At the PET-OMat-S (machine-learned potential) level, Sn3MoO8 (Immm, orthorhombic) shows a shear modulus (Hill average) of 70.53 GPa, a Young's modulus (Hill average) of 187.7 GPa, a highest zone-centre vibration of the computed cell of 717.3 cm⁻¹, a Poisson's ratio (Hill average) of 0.331, a longitudinal speed of sound in a polycrystal of 6.573 km/s and a transverse speed of sound in a polycrystal of 3.306 km/s.
At the PBEsol level, Al5As4Sb (I-4m2) shows a shear modulus (Hill average) of 36.58 GPa, a Young's modulus (Hill average) of 93.03 GPa, an elastic constant C11 of 124.5 GPa, an elastic constant C12 of 28.47 GPa and an elastic constant C13 of 51.25 GPa.
At the PBE level, In2Ga2P3As (Cmm2, orthorhombic) shows a shear modulus (Hill average) of 37.07 GPa, a Young's modulus (Hill average) of 93.09 GPa, a Poisson's ratio (Hill average) of 0.256, a Vickers hardness (empirical estimate) of 5.597 GPa, a longitudinal speed of sound in a polycrystal of 4.957 km/s and a transverse speed of sound in a polycrystal of 2.840 km/s.
At the SevenNet-l3i5 (machine-learned potential) level, Ca4Mg3PbGe4 (P-43m) shows a shear modulus (Hill average) of 19.32 GPa, a Young's modulus (Hill average) of 50.58 GPa, a highest zone-centre vibration of the computed cell of 225.9 cm⁻¹ and an energy of mixing from CaMgGe and CaPbGe in the F-43m structure of -1.301 meV/atom.
At the LDA level, K2AgInCl6 (Fm-3m, cubic) shows a shear modulus (Hill average) of 7.89 GPa, a Young's modulus (Hill average) of 22.18 GPa, an elastic constant C11 of 71.56 GPa, an elastic constant C12 of 23.05 GPa, an elastic constant C44 of 2.83 GPa and a Poisson's ratio (Hill average) of 0.406.
According to SevenNet-0 (machine-learned potential), TiGeSi2N4O2 (P1) has a shear modulus (Hill average) of 55.33 GPa, a Young's modulus (Hill average) of 141.1 GPa, a highest zone-centre vibration of the computed cell of 969.8 cm⁻¹, a Poisson's ratio (Hill average) of 0.275, a longitudinal speed of sound in a polycrystal of 7.418 km/s and a transverse speed of sound in a polycrystal of 4.131 km/s.
At the SevenNet-0 (machine-learned potential) level, Ca2CrWO8 (I-4m2, tetragonal) shows a shear modulus (Hill average) of 21.11 GPa, a Young's modulus (Hill average) of 56.79 GPa, a highest zone-centre vibration of the computed cell of 906.6 cm⁻¹ and an energy of mixing from CaCrO4 and CaWO4 in the I41/amd structure of 22.66 meV/atom.
At the GFN1-xTB (tight binding) level, Al3GaSbAs3 (R3m, rhombohedral) shows a shear modulus (Hill average) of 24.76 GPa, a Young's modulus (Hill average) of 64.65 GPa, a highest zone-centre vibration of the computed cell of 344.4 cm⁻¹, an energy of mixing from Al4SbAs3 and Ga4SbAs3 in the P-43m structure of -22.07 meV/atom, a Poisson's ratio (Hill average) of 0.306 and a Vickers hardness (empirical estimate) of 3.738 GPa.
According to SevenNet-l3i5 (machine-learned potential), Au3SbS3 (R3c, rhombohedral) has a shear modulus (Hill average) of 10.10 GPa, a Young's modulus (Hill average) of 25.97 GPa, an elastic constant C11 of 30.26 GPa, an elastic constant C12 of 10.93 GPa, an elastic constant C13 of 17.30 GPa and an elastic constant C33 of 32.28 GPa.
At the PET-OMat-S (machine-learned potential) level, Ti3Al8 (C2/m, monoclinic) shows a shear modulus (Hill average) of 65.87 GPa, a Young's modulus (Hill average) of 162.9 GPa and a highest zone-centre vibration of the computed cell of 336.3 cm⁻¹.
According to PBE, carbon (Fd-3m, cubic) has a shear modulus (Hill average) of 521.1 GPa, a Young's modulus (Hill average) of 1119 GPa, an elastic constant C11 of 1057 GPa, an elastic constant C12 of 126.8 GPa, an elastic constant C44 of 562.1 GPa and a Poisson's ratio (Hill average) of 0.073. In the lab, C (Fd-3m) shows a shear modulus of 535.7 GPa (diamond, 298 K, isotropic average), a Young's modulus of 1200 GPa (diamond, approximate value), a C11 of 1076 GPa (diamond, single crystal, 298 K, adiabatic), a C12 of 126 GPa (diamond), a C44 of 574 GPa (diamond, single crystal, 300 K, inelastic X-ray scattering) and a Poisson's ratio of 0.07 (diamond, 298 K).
At the MACE-MPA-0 (machine-learned potential) level, ZrFe6Si5Ge (P-6m2, hexagonal) (remark: not the ground state) shows a shear modulus (Hill average) of 101.5 GPa, a Young's modulus (Hill average) of 252.3 GPa, a highest zone-centre vibration of the computed cell of 414.8 cm⁻¹, an energy of mixing from ZrFe6Ge6 and ZrFe6Si6 in the P6/mmm structure of -0.161 meV/atom, a Poisson's ratio (Hill average) of 0.243 and a longitudinal speed of sound in a polycrystal of 6.777 km/s.
According to PET-MAD-S 1.6 (machine-learned potential), Au3PS3 (R3c, rhombohedral) has a shear modulus (Hill average) of 7.40 GPa, a Young's modulus (Hill average) of 20.57 GPa, an elastic constant C11 of 41.93 GPa, an elastic constant C12 of 26.00 GPa, an elastic constant C13 of 27.83 GPa and an elastic constant C33 of 35.18 GPa.
According to SevenNet-l3i5 (machine-learned potential), Sc2AlInN4 (Cm, monoclinic) has a shear modulus (Hill average) of 102.9 GPa, a Young's modulus (Hill average) of 263.5 GPa, a highest zone-centre vibration of the computed cell of 624.2 cm⁻¹ and an energy of mixing from ScInN2 and ScAlN2 in the C2/m structure of 23.50 meV/atom.
At the PET-OMat-S (machine-learned potential) level, CaSiGe (R3m, rhombohedral) shows a shear modulus (Hill average) of 41.15 GPa, a Young's modulus (Hill average) of 98.11 GPa, an elastic constant C11 of 111.3 GPa, an elastic constant C12 of 28.17 GPa, an elastic constant C13 of 22.29 GPa and an elastic constant C33 of 109.8 GPa.
At the PET-MAD-S 1.6 (machine-learned potential) level, BaCa3F4Cl4 (I4mm) shows a shear modulus (Hill average) of 20.15 GPa, a Young's modulus (Hill average) of 53.04 GPa, a highest zone-centre vibration of the computed cell of 366.9 cm⁻¹, an energy of mixing from CaFCl and BaFCl in the P4/nmm structure of 43.09 meV/atom, a Poisson's ratio (Hill average) of 0.316 and a longitudinal speed of sound in a polycrystal of 4.649 km/s.
At the PET-MAD-S 1.6 (machine-learned potential) level, Cd2ZnHgSe4 (Pc, monoclinic) shows a shear modulus (Hill average) of 17.06 GPa, a Young's modulus (Hill average) of 45.97 GPa, a highest zone-centre vibration of the computed cell of 201.7 cm⁻¹ and an energy of mixing from CdHgSe2 and CdZnSe2 in the Pmn21 structure of 5.264 meV/atom.
At the PET-OMAD-S (machine-learned potential) level, Hf2Zr2WC5 (R-3m, rhombohedral) shows a shear modulus (Hill average) of 170.6 GPa, a Young's modulus (Hill average) of 416.7 GPa, an elastic constant C11 of 467.4 GPa, an elastic constant C12 of 130.2 GPa, an elastic constant C13 of 151.2 GPa and an elastic constant C33 of 440.5 GPa.
According to PET-OMAD-S+D3(BJ) (machine-learned potential), BiSbSe2Te (R3m, rhombohedral) has a shear modulus (Hill average) of 23.45 GPa, a Young's modulus (Hill average) of 60.54 GPa, an elastic constant C11 of 82.08 GPa, an elastic constant C12 of 27.35 GPa, an elastic constant C13 of 37.98 GPa and an elastic constant C33 of 63.44 GPa.
At the MACE-MPA-0 (machine-learned potential) level, Pt3PdSi4 (Pmc21) shows a shear modulus (Hill average) of 65.63 GPa, a Young's modulus (Hill average) of 175.4 GPa, a highest zone-centre vibration of the computed cell of 362.9 cm⁻¹, a Poisson's ratio (Hill average) of 0.336, a longitudinal speed of sound in a polycrystal of 4.902 km/s and a transverse speed of sound in a polycrystal of 2.436 km/s.
At the PET-OMAD-S (machine-learned potential) level, ordered Ga0.2In0.8Sb (Imm2, orthorhombic) shows a shear modulus (Hill average) of 20.40 GPa, a Young's modulus (Hill average) of 52.54 GPa, a highest zone-centre vibration of the computed cell of 197.7 cm⁻¹, a Poisson's ratio (Hill average) of 0.288, a Vickers hardness (empirical estimate) of 3.080 GPa and a longitudinal speed of sound in a polycrystal of 3.475 km/s.
At the PET-OMAD-S (machine-learned potential) level, In3Al2GaP3As3 (Cm, monoclinic) shows a shear modulus (Hill average) of 30.56 GPa, a Young's modulus (Hill average) of 79.29 GPa, a highest zone-centre vibration of the computed cell of 368.9 cm⁻¹ and an energy of mixing from InAlPAs and InGaPAs in the R3m structure of 1.000 meV/atom.
At the r²SCAN+D3(BJ) level, ordered In0.75Ga0.25P (Amm2, orthorhombic) shows a shear modulus (Hill average) of 38.55 GPa, a Young's modulus (Hill average) of 98.85 GPa, a Poisson's ratio (Hill average) of 0.282, a Vickers hardness (empirical estimate) of 5.821 GPa, a longitudinal speed of sound in a polycrystal of 5.225 km/s and a transverse speed of sound in a polycrystal of 2.879 km/s.
According to PET-OMat-S (machine-learned potential), Co2Ir2C (P4/mmm, tetragonal) has a shear modulus (Hill average) of 75.70 GPa, a Young's modulus (Hill average) of 205.0 GPa and a highest zone-centre vibration of the computed cell of 602.6 cm⁻¹.
According to PET-OMat-S (machine-learned potential), TiNbSi2 (Immm, orthorhombic) has a shear modulus (Hill average) of 68.97 GPa and a Young's modulus (Hill average) of 179.7 GPa.
At the MACE-MPA-0+D3(BJ) (machine-learned potential) level, MgCdGe2P4 (I-4, tetragonal) shows a shear modulus (Hill average) of 23.12 GPa, a Young's modulus (Hill average) of 63.27 GPa, a highest zone-centre vibration of the computed cell of 365.2 cm⁻¹, a Poisson's ratio (Hill average) of 0.368, a longitudinal speed of sound in a polycrystal of 5.372 km/s and a transverse speed of sound in a polycrystal of 2.454 km/s.
At the PET-OMat-S (machine-learned potential) level, L12 PdAu3 shows a shear modulus (Hill average) of 22.96 GPa, a Young's modulus (Hill average) of 65.38 GPa, an energy of mixing from Pd and Au in the Fm-3m structure of -97.61 meV/atom, a Poisson's ratio (Hill average) of 0.424, a longitudinal speed of sound in a polycrystal of 3.215 km/s and a transverse speed of sound in a polycrystal of 1.168 km/s.
At the PET-OMat-S (machine-learned potential) level, zinc-blende indium monophosphide (F-43m, cubic) shows a shear modulus (Hill average) of 30.77 GPa, a Young's modulus (Hill average) of 78.51 GPa, an elastic constant C11 of 85.07 GPa, an elastic constant C12 of 44.97 GPa, an elastic constant C44 of 41.00 GPa and a Poisson's ratio (Hill average) of 0.276. Experiment gives it a shear modulus of 34.3 GPa (isotropic average of measured elastic constants), a Young's modulus of 89 GPa, a C11 of 101.1 GPa (zincblende, 300 K), a C12 of 57.6 GPa (single crystal, 298 K), a C44 of 46 GPa and a Poisson's ratio of 0.37 (zincblende, single crystal, 300 K, stress and strain within (111) plane, derived from measured elastic constants, ultrasound velocity).
At the SevenNet-l3i5 (machine-learned potential) level, MnFeAlGaF10 (Cm) shows a shear modulus (Hill average) of 37.94 GPa, a Young's modulus (Hill average) of 98.98 GPa, a highest zone-centre vibration of the computed cell of 642.0 cm⁻¹ and an energy of mixing from MnFeGa2F10 and MnFeAl2F10 in the C2/m structure of 3.724 meV/atom.
At the PET-OMat-S (machine-learned potential) level, Fe2Co2PtNi7 (Pmm2, orthorhombic) shows a shear modulus (Hill average) of 92.88 GPa and a Young's modulus (Hill average) of 236.2 GPa.
According to PET-MAD-S 1.6 (machine-learned potential), HfNbV4 (R-3m, rhombohedral) has a shear modulus (Hill average) of 48.70 GPa, a Young's modulus (Hill average) of 129.6 GPa, an elastic constant C11 of 189.3 GPa, an elastic constant C12 of 90.01 GPa, an elastic constant C13 of 101.2 GPa and an elastic constant C33 of 187.3 GPa.
According to PET-OMAD-S+D3(BJ) (machine-learned potential), NaLi3InVO6 (P1, triclinic) has a shear modulus (Hill average) of 26.22 GPa, a Young's modulus (Hill average) of 68.99 GPa, a highest zone-centre vibration of the computed cell of 873.9 cm⁻¹, an energy of mixing from Li4InVO6 and Na4InVO6 in the Cm structure of -14.23 meV/atom, a Poisson's ratio (Hill average) of 0.316 and a longitudinal speed of sound in a polycrystal of 5.189 km/s.